First-principles data

Q: What does DFT-r2SCAN give for bismuth at the calcium position (Bi_Ca) in monoclinic calcium pyroniobate (C2/m, no. 12) (1 out of 6) (remark: doubtful: the result may have an error that comes from the set-up or the analysis)?
A: The largest spin moment on one atom is 0.180 μB.

Task: estimate the DFT-HSE06 result for silicon at the oxygen position (Si_O) (3-fold site) in orthorhombic calcium zirconate (1 out of 24) (remark: doubtful: two programs disagree under PBEsol).
Answer: largest spin moment on one atom 0.763 μB

Q: What does r2SCAN+rVV10 give for CrF5 (Pbcm)?
A: The largest spin moment on one atom is 0.880 μB.

Task: estimate the rMS-RPBEl result for tetragonal Cl1 K1 Mo1 O5 P1(100) (P4/nmm, no. 129) (9.7 Å thick film).
Answer: largest spin moment on one atom 0.859 μB

Q: What does DFT-HSE06 give for rhombohedral Fe1 La2 O6 Sn1 (R-3, no. 148) (remark: not the ground state)?
A: The largest spin moment on one atom is 3.667 μB.

Task: estimate the DFT-HSE06 result for monoclinic Ba1 Co1 O8 Se2 (C2/m, no. 12).
Answer: largest spin moment on one atom 2.738 μB and median energy of the optical transitions 13.46 eV

Q: What does DFT-PBEsol give for iron at the manganese position (Fe_Mn) in rhombohedral Bi2 Mn1 O6 Pd1 (R3, no. 146) (1 out of 4) (remark: not the ground state)?
A: The largest spin moment on one atom is 2.194 μB.

Q: What does DFT-HSE06 give for the (100) surface of EuAgSeF (P4/nmm) (10.2 Å film)?
A: The largest spin moment on one atom is 6.861 μB.

Q: What does r2SCAN+rVV10 give for molybdenum at the chromium position (Mo_Cr) (site 3 of 3) in trigonal Ba5 Cr5 O14 (P-3m1, no. 164) (1 out of 5) (remark: not the ground state)?
A: The largest spin moment on one atom is 2.523 μB.

Task: estimate the HLE16 result for trirutile nickel tantalate(100) (4.7 Å thick film).
Answer: largest spin moment on one atom 1.503 μB

Task: estimate the DFT-HSE06 result for orthorhombic Fe2 O1 S2 Sr1 (Pmmn, no. 59) (remark: not the ground state).
Answer: largest spin moment on one atom 3.427 μB
Measurements on it find an ordered moment of 3.31 μB (for Fe, 10 K, neutron powder diffraction).

Q: What does DFT-PBEsol give for trigonal Ba1 Mn1 P2 Se8 (P-3, no. 147)?
A: The largest spin moment on one atom is 2.619 μB.

Task: estimate the optPBE-vdW result for orthorhombic Ba1 Cu3 O4 (Cmmm, no. 65) (remark: doubtful: the moment doesn't fit the electron count, so bands are partly filled on this k-mesh).
Answer: largest spin moment on one atom 0.284 μB

Task: estimate the DFT-r2SCAN result for a neutral titanium vacancy (V_Ti) (site 1 of 5) in monoclinic Ge5 Ni1 Pt4 Ti5 (Cm, no. 8) (periodic cell with 45 atoms).
Answer: largest spin moment on one atom 0.321 μB

Task: estimate the r2SCAN+rVV10 result for antimony at the magnesium position (Sb_Mg) in cubic Mg6 O8 Ti1 (Fm-3m, no. 225) (1 out of 24).
Answer: largest spin moment on one atom 0.292 μB

Q: What does DFT-HSE06 give for a neutral boron antisite on the sulfur site (B_S) (site 2 of 4) in monoclinic B2 Ca1 S4 (Cc, no. 9) (periodic cell with 42 atoms) (remark: doubtful: the result may have an error that comes from the set-up or the analysis)?
A: The largest spin moment on one atom is 0.227 μB.